Calculated properties

We ran HSEsol on NbSe8V3 (C2/m, no. 12) and found that its calculated band gap is 0.0 eV.

We ran DFT-PBE on CoPdSi2 (P21/m, no. 11) (at the lattice parameters of PtPdSi2) and found that its calculated band gap is 0.0 eV.

When Cl2KTl (P-3m1, no. 164) (at the lattice parameters of KTlBr2) is calculated with DFT (r2SCAN), the calculated band gap is 4.1 eV.

We ran rev-vdW-DF2 on PbSiSe3 (R3m) (-1.6% biaxial strain in the (0001) plane) and found that its calculated band gap is 0.0 eV.

We ran PBE0 on hexagonal YAlO3 (P63/mmc) and found that its calculated band gap is 5.9 eV.

We ran DFT (LDA) on GeSiO4 (Cmmm) and found that its calculated band gap is 2.8 eV.

When GaInP2 (P3m1, no. 156) is calculated with GLLB-SC, the calculated band gap is 1.2 eV. Experimentally, GaInP2 (phase not stated) has a band gap of 1.86 eV (lattice-matched to GaAs; varies with ordering).

When O6Pb2SnTi (I4mm, no. 107) (-0.8% equibiaxial strain in (001)) is calculated with DFT (LDA), the calculated band gap is 2.3 eV.

When CaCuP (P63/mmc, no. 194) ((0001) plane strained biaxially by +1.5%, remaining dimensions unchanged) is calculated with DFT-PBEsol, the calculated band gap is 0.0 eV. Experimentally, CaCuP (hexagonal, planar Cu-P sheets, P63/mmc) has a band gap of 0.9 eV (film, optical transmission and reflection).

When GeO6SnZn2 (R3, no. 146) is calculated with GW (G0W0 from PBE), the calculated band gap is 3.1 eV.

We ran DFT (r2SCAN) on CdZn7S8 (P3m1) and found that its calculated band gap is 2.2 eV.

We ran PBE0 on Al3BN6Sc2 (Cm, no. 8) and found that its calculated band gap is 4.6 eV.